| crystal | symmetry | case | method | remark | result | experiment |
|---|---|---|---|---|---|---|
| Be(N3)Br | P2/c | - | r2SCAN+rVV10 | - | magnetic moment 0.0 Bohr magnetons per atom | - |
| Nb9C8 | P-31m, trigonal | wavelength: 633, thickness: 10 | PBEsol | - | minimum plasma energy over polarizations 3.33 eV; second-largest principal plasma energy ħω_p as a fraction of the largest 0.83; reflectance (633 nm) 59 %; Q_LSP (−ε′/ε″) at 633 nm 0.25; CIELAB lightness 79; CIELAB a* 1 | - |
| CaNi4Si | P-6m2, hexagonal | - | r²SCAN | - | magnetic moment 0.0 Bohr magnetons per atom | - |
| Cs2Sn2O3 | C2/c | - | r2SCAN+rVV10 | - | ρ_calc 5.21 g/cc; ΔE vs. competing phases 11 meV/atom; cohesive energy per atom 4.05 eV atom⁻¹ | Cs2Sn2O3 (orthorhombic, Pnma): density 4.84 g/cm³ |
| RbNaHfO3 | Cmcm, orthorhombic | - | r2SCAN, of the electrons alone, at long wavelengths | - | optical index n 1.712; n_max − n_min 0.130 | - |
| MgHgSe2 | I-42d, tetragonal | - | r2SCAN+rVV10 | - | magnetic moment 0.0 Bohr magnetons per atom | - |
| KNa2Cu3P2 | R-3m, rhombohedral | - | r²SCAN | - | enthalpy of formation -0.4 eV atom⁻¹ | - |
| zinc-blende AgO | - | - | r²SCAN | the magnetic order is undecided | maximum local magnetic moment 0.53 μ_B; μ0M 0.33 T; magnitude of the spin polarisation of the Fermi-level density of states 49 %; energy gain of the FM state over the most stable alternative spin configuration 1 meV per magnetic atom | - |
| CoPtBe2 | Fm-3m, cubic | - | r²SCAN | - | magnetic moment 0.0 Bohr magnetons per atom | - |
| NiSi3P3 | Imm2 | - | PBEsol | - | mean linear thermal expansion coefficient at 300 K (full QHA, PBEsol) 3.2 ppm/°C; PBEsol thermal expansion mode cancellation ratio −α_neg/α_pos at 300 K 41 % | - |
| LuCuSeS | P3m1, trigonal | - | r²SCAN | - | ρ_calc 7.05 g/cc; ΔE vs. competing phases 26 meV/atom; cohesive energy per atom 4.87 eV atom⁻¹ | - |
| YbCu4Cd | F-43m, cubic | - | r²SCAN | - | magnetic moment 0.0 Bohr magnetons per atom | - |
| NaCuO | I4/mmm | - | r²SCAN | - | cell volume per atom 15 Å^3/atom | volume 15.27 Å³/atom (diffraction) |
| Sc2GaO3(BO3) | P21/m | temperature: 300 | Boltzmann equation in r2SCAN | - | average lattice thermal conductivity at 300 K from the Boltzmann transport equation with r2SCAN 12.09 W m⁻¹ K⁻¹ | - |
| Lu(BF4)F2 | P-4m2 | - | r²SCAN | - | theoretical band-gap energy 8.2 eV | - |
| LiGe2S | P-3m1, trigonal | - | DD-r2SCANH with spin-orbit coupling | - | theoretical band-gap energy 0.6 eV | - |
| HfZrN2S | P3m1, trigonal | - | HSE06 | - | theoretical band-gap energy 1.6 eV | - |
| HgZnI4 | C2/c, monoclinic | - | r2SCAN, averaged at 300 K | - | mean hole effective mass mh* 1.60 m_0 | - |
| GaRhO3 | P63/mmc | - | r²SCAN | - | cell volume per atom 10 Å^3/atom | - |
| Sc2NF2 | P-3m1, trigonal | - | r2SCAN+rVV10 | - | magnetic moment 0.0 Bohr magnetons per atom | - |
| LiMgIrAl | F-43m, cubic | - | PBEsol | - | bulk resistivity at room temperature 6 μΩ cm | - |
| BaIr2As2 | I4/mmm, tetragonal | - | r²SCAN | - | enthalpy of formation -0.8 eV atom⁻¹ | - |
| BaSrAl8 | P4/mmm | - | r²SCAN | - | spectral bandwidth of optical hyperbolicity 0.15 eV; chroma in the L*a*b* color space 4; CIELAB lightness 82; CIELAB a* 1; CIE 1976 colour parameter b* -4; minimum plasma energy over polarizations 2.18 eV | - |
| Pd2AgH2 | P-3m1, trigonal | - | r²SCAN | - | cell volume per atom 11 Å^3/atom | - |
| Cs2Se | Pnma | - | r²SCAN | - | ρ_calc 4.26 g/cc; ΔE vs. competing phases -170 meV/atom; cohesive energy per atom 2.58 eV atom⁻¹ | Cs2Se (phase not stated): density 4.39 g/cm³ (pycnometric), cohesive energy 2.85 eV per atom (heats of formation) |
| brannerite-type ThTi2O6 | - | - | r²SCAN | - | optical dielectric constant 5.05; min. optical phonon freq. (Γ point) 114 cm^-1; max. Gamma-point phonon frequency (incl. LO/TO splitting) 815 cm^-1; average polar-mode frequency ⟨ω⟩ 193 cm^-1 | - |
| SrCaO2 | R-3m, rhombohedral | - | r²SCAN | - | enthalpy of formation -3.1 eV atom⁻¹ | - |
| K2ZnGeSe4 | I-4, tetragonal | - | DD-r2SCANH with spin-orbit coupling | - | theoretical band-gap energy 3.2 eV | - |
| MgAg2In | Fm-3m, cubic | - | phonons alone in r2SCAN, at 300 K | - | electron mean free path λ at 300 K (r2SCAN) 21.7 nm | - |
| HfTaC2 | P4/mmm | - | PBEsol | - | phonon-limited resistivity along the most conductive direction at 300 K 12.46 μΩ cm; ρ_max/ρ_min over crystal directions 1.29; square-wire resistivity ρ (w = 8 nm, T = 300 K) 17.6 μΩ cm | - |
| Hg3ZrTe2Br6 | R-3m, rhombohedral | - | an independent-particle absorption spectrum (r2SCAN+rVV10, shifted to HSE06's gap) | - | birefringence at a wavelength of 589 nm 0.014; refractive index at 589 nm 2.49; theoretical optical absorption edge minus bandgap 0.12 eV | - |
| Tl2TeBr6 | Fm-3m | - | HSE06 | - | theoretical band-gap energy 2.3 eV | Tl2TeBr6 (P4/mnc): optical gap 2.06 eV (optical) |